First-principles data

Crystal; Space group; System; Method; Remark; Result; observed
RP Ca2TiO4; -; (001) film coherently strained by +2% in plane, P42/ncm, undistorted RP cell frame with a ≤ b; r2SCAN+rVV10; not checked against measurements; "cell length a 3.878 angstrom; b-axis length 3.878 angstrom; lattice parameter c 11.538 angstrom; cell volume per formula unit 86.76 Å^3; ⟨B–X–B⟩ angle (B = octahedral cation, X = bridging anion) 169.8 deg"; -
H-doped perovskite BaTiO3 (2 interstitial H, 1 Ba-site vacancy in 8 formula units); -; zero-stress geometry in P1, lowest-energy atomic arrangement found, axes chosen so that apc ≤ bpc ≤ cpc; PBEsol; not checked against measurements; "cell length a 3.942 angstrom; b-axis length 4.009 angstrom; lattice parameter c 4.027 angstrom; cell volume per formula unit 63.64 Å^3; ⟨B–X–B⟩ angle (B = octahedral cation, X = bridging anion) 171.4 deg; max. cell-angle deviation from 90° 0.2 deg"; -
polar orthorhombic (Pca21) ZrO2 with Pb on 6.25% of the cation sites and compensating vacancies on 3.12% of the O sites; -; stress-free, one quasi-random Zr30Pb2O62 cell; PBEsol; not checked against measurements; "a-axis lattice parameter 5.288 angstrom; b-axis lattice constant 5.043 angstrom; lattice constant c 5.109 angstrom"; -
Al0.75Sc0.25N in the sodium chloride structure with Mg occupying 6.25% of the cation positions and 2.08% of the N positions left vacant to balance the charge; -; zero stress, one Al33Sc12Mg3N47 special quasirandom structure (SQS); r2SCAN+rVV10; not checked against measurements; a-axis lattice parameter 4.192 angstrom; -
polar orthorhombic (Pca21) HfO2 with In on 6.25% of the cation sites and compensating vacancies on 1.56% of the O sites; -; zero stress, one Hf30In2O63 special quasirandom structure (SQS); r2SCAN; not checked against measurements; "a-axis lattice parameter 5.248 angstrom; b-axis lattice constant 5.040 angstrom; lattice constant c 5.077 angstrom"; -
La-doped zinc-blende Al0.67Sc0.33N (4.17% of cations replaced); -; zero stress, one Al30Sc16La2N48 special quasirandom structure (SQS); PBEsol; not checked against measurements; a-axis lattice parameter 4.579 angstrom; -
perovskite-phase CaHfO3; -; (001)-oriented film under 0% biaxial strain, Pnma phase, pseudocubic axes with a ≤ b; r2SCAN+rVV10; "not checked against measurements; functionals give different space groups"; "cell length a 3.976 angstrom; b-axis length 3.976 angstrom; lattice parameter c 3.980 angstrom; cell volume per formula unit 62.89 Å^3; ⟨B–X–B⟩ angle (B = octahedral cation, X = bridging anion) 146.1 deg; max. cell-angle deviation from 90° 1.9 deg"; -
layered hexagonal (held flat) GaN with Yb on 25% of the cation sites; -; stress-free, one quasi-random Ga36Yb12N48 cell; LDA; not checked against measurements; "a-axis lattice parameter 3.438 angstrom; lattice constant c 4.643 angstrom"; -
polar orthorhombic (Pca21) HfO2 with N on 6.25% of the anion sites and compensating vacancies on 3.12% of the O sites; -; stress-free, Hf32O58N4 cell; PBEsol; not checked against measurements; "a-axis lattice parameter 5.190 angstrom; b-axis lattice constant 5.041 angstrom; lattice constant c 5.058 angstrom"; -
GaN:Be,O (layered hexagonal, planarity enforced, Be = 4.17% of cations, O = 4.17% of anions); -; zero stress, one Ga46Be2N46O2 special quasirandom structure (SQS); r2SCAN; not checked against measurements; "a-axis lattice parameter 3.277 angstrom; lattice constant c 4.789 angstrom"; -
rock-salt LaSb; Fm-3m; -; PBEsol; without dispersion, so weakly bound layers or chains may lie too far apart; a-axis length 6.453 angstrom; a = 6.49 Å (diffraction)
(001)-stacked superlattice of MgO and BeO, both in the sodium chloride structure; -; repeat unit of 2 then 2 cation planes, zero applied stress, space group P4/nmm, axes a ≤ b of the pseudocubic cell; LDA; "not checked against measurements; the rock-salt cell is probably only metastable; the structure is a saddle, not a minimum"; "cell length a 4.012 angstrom; b-axis length 4.012 angstrom; lattice parameter c 3.768 angstrom; cell volume per formula unit 15.16 Å^3"; -